Computed values

formula; space group; observed; method; result
trigonal Ru₃Al₂Sn; No. 164; -; HSE06; "single-crystal elastic constant C33 373.3 GPa; single-crystal elastic constant C44 130.9 GPa; Hill-averaged Poisson ratio 0.265; longitudinal sound speed in the polycrystalline material 6.455 km s⁻¹; v_t (polycrystal) 3.649 km s⁻¹; θ_D from elastic constants 499.4 K"
trigonal Zn₂LaS₃; No. 164; -; PBEsol; "single-crystal elastic constant C33 157.4 GPa; single-crystal elastic constant C44 38.01 GPa; Hill-averaged Poisson ratio 0.317; longitudinal sound speed in the polycrystalline material 4.866 km s⁻¹; v_t (polycrystal) 2.518 km s⁻¹; θ_D from elastic constants 316.4 K"
hexagonal Hf₄ZnO₂S; No. 187; -; PBEsol; "single-crystal elastic constant C33 210.0 GPa; single-crystal elastic constant C44 58.40 GPa; Hill-averaged Poisson ratio 0.345; longitudinal sound speed in the polycrystalline material 4.486 km s⁻¹; v_t (polycrystal) 2.182 km s⁻¹; θ_D from elastic constants 299.2 K"
trigonal CsYCdI₆; No. 149; -; PBEsol; "single-crystal elastic constant C33 9.80 GPa; single-crystal elastic constant C44 3.88 GPa; Hill-averaged Poisson ratio 0.350; longitudinal sound speed in the polycrystalline material 1.877 km s⁻¹; v_t (polycrystal) 0.902 km s⁻¹; θ_D from elastic constants 82.73 K"
tetragonal KLaTi₂O₆; No. 123; -; PBEsol; "single-crystal elastic constant C33 353.1 GPa; single-crystal elastic constant C44 99.32 GPa; Hill-averaged Poisson ratio 0.264; longitudinal sound speed in the polycrystalline material 8.004 km s⁻¹; v_t (polycrystal) 4.535 km s⁻¹; θ_D from elastic constants 659.9 K"
ZrSn2Te6; R-3; -; HSE06+D3(BJ); "single-crystal elastic constant C33 49.93 GPa; single-crystal elastic constant C44 1.72 GPa; Hill-averaged Poisson ratio 0.427"
tetragonal TiHfCN; No. 99; TiHfCN (alloy, Fm-3m): Poisson's ratio = 0.21 (sound velocity); PBEsol; "single-crystal elastic constant C33 568.1 GPa; single-crystal elastic constant C44 176.9 GPa; Hill-averaged Poisson ratio 0.200; longitudinal sound speed in the polycrystalline material 7.406 km s⁻¹; v_t (polycrystal) 4.535 km s⁻¹; θ_D from elastic constants 673.5 K"
tetragonal Ru₃HgSiGe; No. 139; -; r²SCAN; "single-crystal elastic constant C33 279.6 GPa; single-crystal elastic constant C44 61.78 GPa; Hill-averaged Poisson ratio 0.334; longitudinal sound speed in the polycrystalline material 5.109 km s⁻¹; v_t (polycrystal) 2.549 km s⁻¹; θ_D from elastic constants 350.9 K"
trigonal TiCo₂ZnGe₂; No. 164; -; PBEsol; "single-crystal elastic constant C33 199.9 GPa; single-crystal elastic constant C44 68.65 GPa; ħω_p (directional average) 3.377 eV; in-plane Drude plasma frequency 3.214 eV; intraband plasma energy for polarisation parallel to the c axis 3.682 eV; direction-averaged ρλ 14.15 10⁻¹⁶ Ω m²"
BaRh6Si4; P-6m2; -; PBEsol; "single-crystal elastic constant C33 288.4 GPa; single-crystal elastic constant C44 101.4 GPa; Hill-averaged Poisson ratio 0.302; longitudinal sound speed in the polycrystalline material 5.936 km s⁻¹; v_t (polycrystal) 3.159 km s⁻¹; θ_D from elastic constants 427.6 K"
TiSiC2; P3m1; -; PBEsol; "single-crystal elastic constant C33 187.5 GPa; single-crystal elastic constant C44 71.89 GPa; Hill-averaged Poisson ratio 0.311; longitudinal sound speed in the polycrystalline material 8.849 km s⁻¹; v_t (polycrystal) 4.636 km s⁻¹; θ_D from elastic constants 684.5 K"
hexagonal TaB₂; No. 194; TaB2 (P6/mmm): Debye temperature = 452 K (calorimetric, low temperature, acoustic modes only convention, low-temperature heat capacity); HSE06; "single-crystal elastic constant C33 699.5 GPa; single-crystal elastic constant C44 273.9 GPa; Hill-averaged Poisson ratio 0.169; longitudinal sound speed in the polycrystalline material 7.460 km s⁻¹; v_t (polycrystal) 4.706 km s⁻¹; θ_D from elastic constants 723.4 K"
tetragonal SrFeCoP₂; No. 119; -; r²SCAN; "single-crystal elastic constant C33 123.2 GPa; single-crystal elastic constant C44 48.63 GPa; Hill-averaged Poisson ratio 0.239; longitudinal sound speed in the polycrystalline material 5.942 km s⁻¹; v_t (polycrystal) 3.479 km s⁻¹; θ_D from elastic constants 452.8 K"
hexagonal Zr₃Cd₃Cu₂; No. 189; -; PBEsol; "single-crystal elastic constant C33 110.9 GPa; single-crystal elastic constant C44 41.56 GPa; Hill-averaged Poisson ratio 0.388; longitudinal sound speed in the polycrystalline material 4.111 km s⁻¹; v_t (polycrystal) 1.760 km s⁻¹; θ_D from elastic constants 223.7 K"
K4TeSe; P4/mmm; -; PBEsol; "single-crystal elastic constant C33 27.50 GPa; single-crystal elastic constant C44 7.15 GPa; Hill-averaged Poisson ratio 0.288; longitudinal sound speed in the polycrystalline material 3.231 km s⁻¹; v_t (polycrystal) 1.761 km s⁻¹; θ_D from elastic constants 170.4 K"
MgCu4P2; P42/mnm; -; PBEsol; "single-crystal elastic constant C33 179.7 GPa; single-crystal elastic constant C44 53.31 GPa; Hill-averaged Poisson ratio 0.328; longitudinal sound speed in the polycrystalline material 5.569 km s⁻¹; v_t (polycrystal) 2.815 km s⁻¹; θ_D from elastic constants 396.4 K"
tetragonal Hf₂Pd₃Ag; No. 99; -; HSE06; "single-crystal elastic constant C33 250.0 GPa; single-crystal elastic constant C44 67.12 GPa; Hill-averaged Poisson ratio 0.316; longitudinal sound speed in the polycrystalline material 4.403 km s⁻¹; v_t (polycrystal) 2.282 km s⁻¹; θ_D from elastic constants 294.1 K"
BaCa2LaAu; P4/mmm; -; PBEsol; "single-crystal elastic constant C33 69.30 GPa; single-crystal elastic constant C44 11.80 GPa; ħω_p (directional average) 2.529 eV; in-plane Drude plasma frequency 2.323 eV; intraband plasma energy for polarisation parallel to the c axis 2.897 eV; direction-averaged ρλ 24.19 10⁻¹⁶ Ω m²"
tetragonal AgGa₄AlS₈; No. 111; -; PBEsol; "single-crystal elastic constant C33 52.56 GPa; single-crystal elastic constant C44 23.46 GPa; Hill-averaged Poisson ratio 0.273; longitudinal sound speed in the polycrystalline material 4.411 km s⁻¹; v_t (polycrystal) 2.466 km s⁻¹; θ_D from elastic constants 295.7 K"
tetragonal ordered CdSn₀.₅Si₀.₅Sb₂; No. 121; -; PBEsol; "single-crystal elastic constant C33 65.16 GPa; single-crystal elastic constant C44 24.72 GPa; Hill-averaged Poisson ratio 0.328; longitudinal sound speed in the polycrystalline material 3.560 km s⁻¹; v_t (polycrystal) 1.800 km s⁻¹; θ_D from elastic constants 189.2 K"
Ba2YSbO6; R-3; -; r²SCAN; "single-crystal elastic constant C33 244.5 GPa; single-crystal elastic constant C44 94.12 GPa; Hill-averaged Poisson ratio 0.254; longitudinal sound speed in the polycrystalline material 6.338 km s⁻¹; v_t (polycrystal) 3.642 km s⁻¹; θ_D from elastic constants 488.4 K"
Mg2ZrRh4Ge; P4/mmm; -; PBEsol; "single-crystal elastic constant C33 220.4 GPa; single-crystal elastic constant C44 78.38 GPa; Hill-averaged Poisson ratio 0.325; longitudinal sound speed in the polycrystalline material 5.497 km s⁻¹; v_t (polycrystal) 2.799 km s⁻¹; θ_D from elastic constants 380.6 K"
tetragonal Li₃PO₄; No. 121; -; HSE06; "single-crystal elastic constant C33 114.5 GPa; single-crystal elastic constant C44 67.88 GPa; Hill-averaged Poisson ratio 0.245; longitudinal sound speed in the polycrystalline material 7.549 km s⁻¹; v_t (polycrystal) 4.385 km s⁻¹; θ_D from elastic constants 681.4 K"
rhombohedral KLi₂P; No. 160; -; PBEsol; "single-crystal elastic constant C33 47.55 GPa; single-crystal elastic constant C44 2.69 GPa; Hill-averaged Poisson ratio 0.273"
hexagonal Zr₄InO₂S; No. 187; -; PBEsol; "single-crystal elastic constant C33 242.7 GPa; single-crystal elastic constant C44 100.4 GPa; Hill-averaged Poisson ratio 0.293; longitudinal sound speed in the polycrystalline material 5.994 km s⁻¹; v_t (polycrystal) 3.244 km s⁻¹; θ_D from elastic constants 432.1 K"
tetragonal CaMnCoP₂; No. 119; -; PBEsol; "single-crystal elastic constant C33 105.5 GPa; single-crystal elastic constant C44 94.35 GPa; Hill-averaged Poisson ratio 0.170; longitudinal sound speed in the polycrystalline material 6.647 km s⁻¹; v_t (polycrystal) 4.192 km s⁻¹; θ_D from elastic constants 569.8 K"
trigonal Ta₄CN; No. 164; -; HSE06; "single-crystal elastic constant C33 507.4 GPa; single-crystal elastic constant C44 143.1 GPa; Hill-averaged Poisson ratio 0.284; longitudinal sound speed in the polycrystalline material 5.596 km s⁻¹; v_t (polycrystal) 3.073 km s⁻¹; θ_D from elastic constants 428.4 K"
tetragonal ZnInAlSe₄; No. 82; -; PBEsol; "single-crystal elastic constant C33 54.33 GPa; single-crystal elastic constant C44 31.27 GPa; largest normal-mode wavenumber at the simulation cell's Brillouin-zone center 359.0 cm-1; Hill-averaged Poisson ratio 0.262; longitudinal sound speed in the polycrystalline material 3.655 km s⁻¹; v_t (polycrystal) 2.077 km s⁻¹"
tetragonal CaRuPtSi₂; No. 119; -; PBEsol; "single-crystal elastic constant C33 223.8 GPa; single-crystal elastic constant C44 78.14 GPa; Hill-averaged Poisson ratio 0.245; longitudinal sound speed in the polycrystalline material 5.728 km s⁻¹; v_t (polycrystal) 3.330 km s⁻¹; θ_D from elastic constants 431.3 K"
HfSnS2Te2; P3m1; -; rVV10; "single-crystal elastic constant C33 40.94 GPa; single-crystal elastic constant C44 8.97 GPa; Hill-averaged Poisson ratio 0.288"
tetragonal Mg₂ZrAu₄Ge; No. 123; -; HSE06; "single-crystal elastic constant C33 140.0 GPa; single-crystal elastic constant C44 30.59 GPa; Hill-averaged Poisson ratio 0.354; longitudinal sound speed in the polycrystalline material 3.477 km s⁻¹; v_t (polycrystal) 1.653 km s⁻¹; θ_D from elastic constants 209.6 K"
Ti2RhPtGe2; P-6m2; -; HSE06; "single-crystal elastic constant C33 229.5 GPa; single-crystal elastic constant C44 32.77 GPa; Hill-averaged Poisson ratio 0.362; longitudinal sound speed in the polycrystalline material 5.135 km s⁻¹; v_t (polycrystal) 2.388 km s⁻¹; θ_D from elastic constants 325.8 K"